Compound & Space group & Theory & Remark & Result & expt. \\
\hline
CaFeO2Cl & C2/m & r2SCAN+U & - & hydrostatic pressure coefficient of the energy gap 2.5 meV/GPa; calculated V(dE_g/dV) -0.17 eV; calculated V(∂E$_g$^dir/∂V) -0.27 eV; d ln M/d ln V 0.06; bulk modulus 69.5 GPa & - \\
double perovskite MnCoNd$_2$O$_6$ & - & r2SCAN+U & 4f levels left out; 4f moments left out & hydrostatic pressure coefficient of the energy gap 3.8 meV/GPa; calculated V(dE_g/dV) -0.65 eV; d ln M/d ln V 0.22; bulk modulus 173 GPa & - \\
SrCuScTe3 & Cmcm & r2SCAN+rVV10 & - & hydrostatic pressure coefficient of the energy gap -38.3 meV/GPa; calculated V(dE_g/dV) 1.78 eV; calculated V(∂E$_g$^dir/∂V) 1.09 eV; bulk modulus 46.4 GPa & - \\
LaAl(PO4)2 & P-3 & DFT (r2SCAN) & - & hydrostatic pressure coefficient of the energy gap 55.6 meV/GPa; calculated V(dE_g/dV) -3.96 eV; calculated V(∂E$_g$^dir/∂V) -4.35 eV; bulk modulus 71.1 GPa & - \\
V$_3$CrZn$_2$O$_8$ & R$\bar{3}$ & r2SCAN+U & - & hydrostatic pressure coefficient of the energy gap -8.7 meV/GPa; calculated V(dE_g/dV) 1.66 eV; calculated V(∂E$_g$^dir/∂V) 1.40 eV; d ln M/d ln V 0.21; bulk modulus 192 GPa & - \\
BiAsO$_4$ & P2$_1$/c & DFT (r2SCAN) & - & hydrostatic pressure coefficient of the energy gap 35.5 meV/GPa; calculated V(dE_g/dV) -2.94 eV; calculated V(∂E$_g$^dir/∂V) -2.09 eV; bulk modulus 83.0 GPa & - \\
scheelite-type NdAsO$_4$ & - & DFT (r2SCAN) & 4f levels left out & hydrostatic pressure coefficient of the energy gap 40.6 meV/GPa; calculated V(dE_g/dV) -6.02 eV; calculated V(∂E$_g$^dir/∂V) -6.02 eV; bulk modulus 148 GPa & - \\
cubic K$_2$TeBr$_6$ & Fm$\bar{3}$m & r2SCAN+rVV10 & - & hydrostatic pressure coefficient of the energy gap -131 meV/GPa; calculated V(dE_g/dV) 2.26 eV; calculated V(∂E$_g$^dir/∂V) 1.15 eV; bulk modulus 17.3 GPa & - \\
TiMnLa$_2$S$_6$ & P2$_1$/c & DFT (r2SCAN) & - & hydrostatic pressure coefficient of the energy gap -26.4 meV/GPa; calculated V(dE_g/dV) 2.02 eV; calculated V(∂E$_g$^dir/∂V) 1.79 eV; d ln M/d ln V 0.15; bulk modulus 76.7 GPa & - \\
GeSe2 & Ibam & r2SCAN+rVV10 & - & hydrostatic pressure coefficient of the energy gap -242 meV/GPa; calculated V(dE_g/dV) 2.94 eV; calculated V(∂E$_g$^dir/∂V) 1.74 eV; bulk modulus 12.1 GPa & - \\
Rh$_2$SrO$_4$ & Pmmn & DFT (r2SCAN) & - & hydrostatic pressure coefficient of the energy gap 13.4 meV/GPa; calculated V(dE_g/dV) -1.81 eV; calculated V(∂E$_g$^dir/∂V) -0.90 eV; bulk modulus 135 GPa & - \\
VAlGa$_2$O$_6$ & C2/c & r2SCAN+U & - & hydrostatic pressure coefficient of the energy gap -1.5 meV/GPa; calculated V(dE_g/dV) 0.29 eV; calculated V(∂E$_g$^dir/∂V) 0.29 eV; d ln M/d ln V 0.25; bulk modulus 196 GPa & - \\
delafossite FeCuO$_2$ & - & r2SCAN+U & - & hydrostatic pressure coefficient of the energy gap -8.0 meV/GPa; calculated V(dE_g/dV) 1.19 eV; calculated V(∂E$_g$^dir/∂V) 0.70 eV; d ln M/d ln V 0.06; bulk modulus 149 GPa & bulk modulus = 156 GPa (3-layer polytype, powder, high-pressure XRD to 10 GPa) \\
MoP2O8 & P21212 & r2SCAN+rVV10 & - & hydrostatic pressure coefficient of the energy gap 9.2 meV/GPa; calculated V(dE_g/dV) -0.43 eV; calculated V(∂E$_g$^dir/∂V) -1.00 eV; bulk modulus 46.9 GPa & - \\
MnSb$_2$F$_{12}$ & P$\bar{1}$ & r2SCAN+U+rVV10 & - & hydrostatic pressure coefficient of the energy gap -77.0 meV/GPa; calculated V(dE_g/dV) 1.61 eV; calculated V(∂E$_g$^dir/∂V) 1.58 eV; d ln M/d ln V 0.00; bulk modulus 21.0 GPa & - \\
Ag4SF & P-1 & DFT (r2SCAN) & - & hydrostatic pressure coefficient of the energy gap 2.6 meV/GPa; calculated V(dE_g/dV) -0.17 eV; calculated V(∂E$_g$^dir/∂V) 2.18 eV; bulk modulus 63.1 GPa & - \\